{"compound": "TiN", "system": "(110) film, about 8 Å thick", "method": "PBE", "unit-cell edge length a [angstrom]": 3.005, "unit-cell edge length b [angstrom]": 4.249, "mean nearest-neighbor separation [angstrom]": 2.026, "thickness t measured between outermost atomic centres [angstrom]": 5.926}
{"compound": "vanadium dioxide", "system": "(100)-oriented film, ≈11-Å-thick layer", "method": "PBEsol", "unit-cell edge length a [angstrom]": 2.802, "unit-cell edge length b [angstrom]": 4.536, "mean nearest-neighbor separation [angstrom]": 1.840, "thickness t measured between outermost atomic centres [angstrom]": 11.02}
{"compound": "CoSb2O6", "space_group": "P42/mnm", "method": "PBEsol", "cell volume per atom [Å^3/atom]": 11.3, "measured": "volume = 11.14 Å³/atom (diffraction)"}
{"compound": "Mo2N", "space_group": "R-3m", "system": "(10-11) surface, 4.9 Å film", "method": "WC", "N(E) within ~0.2 eV of EF [states/eV per atom]": 0.671}
{"compound": "ZrTiTe₄", "space_group": "P2/m", "system": "2D form, number of layers: 2", "method": "PBE+D3(BJ)", "cleaving energy [J/m²]": 0.63}
{"compound": "A-type yttrium(III) oxide", "space_group": "P3̄m1", "system": "N dopant on an O site (N_O) (6-fold site), doped with 16.7% nitrogen", "method": "WC", "net spin magnetisation per cell [μB]": 1, "maximum site-projected spin moment [μB]": 0.369}
{"compound": "CdBiS₂Cl", "space_group": "Pnma", "method": "HSE06@PBE", "calculated Eg^dir [eV]": 2.892}
{"compound": "(100) GaAl₅As₆ surface", "space_group": "C2/m", "system": "thickness t = 13.4 Å", "method": "LDA", "remark": "doubtful", "N(E) within ~0.2 eV of EF [states/eV per atom]": 0.264}
{"compound": "Rb2SbCl6", "space_group": "Fm-3m", "system": "(111) surface, 5.8 Å film", "method": "PBEsol", "surface energy σ [J/m²]": 0.06}
{"compound": "SiSn", "space_group": "R3m", "system": "As dopant on a Sn site (As_Sn) (next to 4 Sn), 1-in-16 replacement", "method": "PBEsol", "unit-cell edge length a [angstrom]": 4.209, "lattice parameter c [angstrom]": 41.57, "mean dopant-site bond length (CN = 4) [angstrom]": 2.674, "change in average atomic volume [%]": -0.904}
{"compound": "In₃GaGeTe₅", "space_group": "C2", "system": "As dopant on a Te site (As_Te) (site 5 of 5), 1-in-15 replacement", "method": "rev-vdW-DF2", "remark": "doubtful: it includes the strain energy of another functional's geometry", "substitution energy [eV]": 0.53}
{"compound": "Zr4MnAl7", "space_group": "Amm2", "method": "PBEsol", "N(E) within ~0.4 eV of EF [states/eV per atom]": 0.713, "spin polarisation of the electronic states near the Fermi level [%]": -0.28, "maximum site-projected spin moment [μB]": 2.437, "formation energy referenced to the P63/mmc phases of ZrMn₂ and ZrAl₂ [meV/atom]": 16.86}
{"compound": "(110) L10 NiCu surface", "system": "thickness t = 3.5 Å", "method": "BLYP", "workfunction [eV]": 4.45}
{"compound": "Rh", "space_group": "Fm-3m", "system": "(111) surface, 4.4 Å film", "method": "PBE", "mean nearest-neighbor separation [angstrom]": 2.649, "geometric slab thickness excluding atomic radii [angstrom]": 2.139, "shortest nearest-neighbor distance [angstrom]": 2.649}
{"compound": "rocksalt hafnium mononitride", "space_group": "Fm3̄m", "system": "neutral C interstitial defect (Cᵢ), 32-atom host supercell", "method": "PBEsol", "N(E) within ~0.4 eV of EF [states/eV per atom]": 0.266}
{"compound": "SiGe", "space_group": "Imm2", "method": "PBEsol", "unit-cell edge length a [angstrom]": 3.926, "unit-cell edge length b [angstrom]": 3.932, "lattice parameter c [angstrom]": 16.67}